Formula, Space group, System, Method, Remark, Result, measured
CuGaSn, I4mm, -, AM05, -, "near-Fermi-level density of states (DOS, window half-width ≈ 0.2 eV) 0.390 states/eV per atom; average band velocity magnitude at EF 11.48 10⁵ m/s", -
niobium nitride (NbN), Fm3̄m, -, PBEsol, -, "near-Fermi-level density of states (DOS, window half-width ≈ 0.2 eV) 0.475 states/eV per atom; average band velocity magnitude at EF 8.618 10⁵ m/s; G_VRH 149.3 GPa; Hill-averaged Young's modulus 390.0 GPa; c11 728.6 GPa; c12 139.5 GPa", "shear modulus 165 GPa (Voigt average of elastic constants measured by neutron scattering), Young's modulus 400 GPa (sound velocity), C11 608 GPa (295 K, neutron scattering), C12 134 GPa (295 K, neutron scattering)"
OSSn, P4/nmm, -, WC, -, "near-Fermi-level density of states (DOS, window half-width ≈ 0.2 eV) 0.471 states/eV per atom", -
Bi₂Ni₃Sn₂, C2/m, -, PBEsol, "doubtful: the k-mesh, or the interpolation on it, may be too coarse", "near-Fermi-level density of states (DOS, window half-width ≈ 0.2 eV) 0.452 states/eV per atom", -
Se₄SnV, P3̄m1, -, PBE, -, "near-Fermi-level density of states (DOS, window half-width ≈ 0.2 eV) 0.444 states/eV per atom; spin polarization ratio near the Fermi energy 69.46 %; maximum site-projected spin moment 1.674 μ_B", -
CsCl-type MgPd, Pm3̄m, -, PBEsol, -, "near-Fermi-level density of states (DOS, window half-width ≈ 0.2 eV) 0.451 states/eV per atom", -
InSbTe₃, Cm, external pressure of 1 GPa, PBE+D3(BJ), -, "near-Fermi-level density of states (DOS, window half-width ≈ 0.2 eV) 0.291 states/eV per atom", -
HgInO, P4/mmm, fixed InNaO cell, PBEsol, -, "near-Fermi-level density of states (DOS, window half-width ≈ 0.2 eV) 0.360 states/eV per atom", -
Ag₃Cu₃Sn₂, R3m, -, r²SCAN, -, "near-Fermi-level density of states (DOS, window half-width ≈ 0.2 eV) 0.212 states/eV per atom", -
CoCuW, P3₁12, -, LDA, -, "near-Fermi-level density of states (DOS, window half-width ≈ 0.2 eV) 0.929 states/eV per atom", -
AuCs₂H₆Pt, Fm3̄m, -, revPBE, -, "near-Fermi-level density of states (DOS, window half-width ≈ 0.2 eV) 0.177 states/eV per atom", -
tin (Sn), Cmmm, -, PBE, doubtful, "near-Fermi-level density of states (DOS, window half-width ≈ 0.2 eV) 0.595 states/eV per atom", -